DFT results

When Cs$_{3}$P$_{7}$ (P4$_{1}$, #76) is calculated with DFT-r2SCAN, the V/N is 35.4 Å^3/atom.
We ran vdW-DF3-opt2 on GaGeS (R$\bar{3}$m, #166) and found that its V/N is 22.5 Å^3/atom.
When rocksalt-derived Mg$_{2}$NbN$_{3}$ (C2/m, #12) is calculated with DFT-HSE06, the V/N is 10.3 Å^3/atom.
When LiSrBi (Pnma, #62) is calculated with DFT-r2SCAN, the V/N is 29.0 Å^3/atom.
We ran DFT-PBEsol on TaNi$_{5}$Zn$_{2}$ (I4/mmm, #139) and found that its V/N is 11.7 Å^3/atom.
We ran r²SCAN+U on K2NiF4-type SrLaCoO$_{4}$ (I4mm, #107) and found that its V/N is 12.7 Å^3/atom.
When AsTe$_{2}$ (C2/m, #12) is calculated with rev-vdW-DF2, the V/N is 29.0 Å^3/atom.
When Ni$_{2}$Mn$_{3}$O$_{8}$ (C2/m, #12) is calculated with r²SCAN+U+rVV10, the V/N is 9.8 Å^3/atom.
When Sm-type Y (R$\bar{3}$m, #166) is calculated with rev-vdW-DF2, the V/N is 31.5 Å^3/atom. Measurements on Y (P63/mmc) find a volume of 33.01 Å³/atom (diffraction).
We ran DFT-PBEsol on SrCa$_{3}$O$_{4}$ (Cmmm, #65) and found that its V/N is 14.4 Å^3/atom.
When sulfoapatite Ba$_{10}$(PO$_{4}$)$_{6}$S is calculated with DFT-r2SCAN, the V/N is 17.1 Å^3/atom. Measurements on Ba10(PO4)6S (P-3) find a volume of 17.00 Å³/atom (diffraction).
We ran DFT-r2SCAN on L21 Co$_{2}$HfAl and found that its V/N is 13.7 Å^3/atom.